crystal  space group  case  experimental value  functional  remark  result
orthorhombic niobium zirconium oxide (Nb3ZrO8)  Cmmm, orthorhombic  biaxially strained by +1.2% in the (010) plane  -  SevenNet-l3i5 (machine-learned potential)  -  average volume per atom 11.0 A^3/atom
HgMnSTe  P4/mmm  at 1.5 GPa  -  PBE  -  lattice parameter a 4.023 Å; c-axis lattice parameter 5.773 Å; ρ_calc 7.378 g cm⁻³; average nearest-neighbor distance 2.845 Å; average of the 6 shortest interatomic distances from the Mn site 2.859 Å
monoclinic intermetallic Cu5NiSn2  Pm, monoclinic  -0.8% strain applied along the [001] axis  -  PBE  -  density of states within about 0.2 eV of the Fermi energy 0.334 states/eV per atom
trigonal indium gallium aluminum phosphide (InGaAlP3)  P3m1, trigonal  biaxially strained by -1% in the (10-10) plane  -  HSE06@PBE  -  computed bandgap 1.88 eV
monoclinic Ag2Al2SeS3  C2, monoclinic  -  -  PBEsol  -  average volume per atom 21.5 A^3/atom
monoclinic SnGe3Te4  Cm, monoclinic  biaxially strained by -0.5% in the (001) plane  -  PBE0  -  computed bandgap 1.36 eV
NaCl-type calcium telluride  -  -  -  PBEsol  -  electron band mass 0.36 m_e
A7 antimony  -  +2% biaxial strain parallel to (0001), zero out-of-plane strain  unstrained Sb (rhombohedral beta-antimony, R-3m): highest zone-centre phonon 150.1 cm⁻¹ (Raman microscopy)  CHGNet 0.3.0 (machine-learned potential)  without LO-TO splitting  highest optical phonon frequency at Γ 90 cm^-1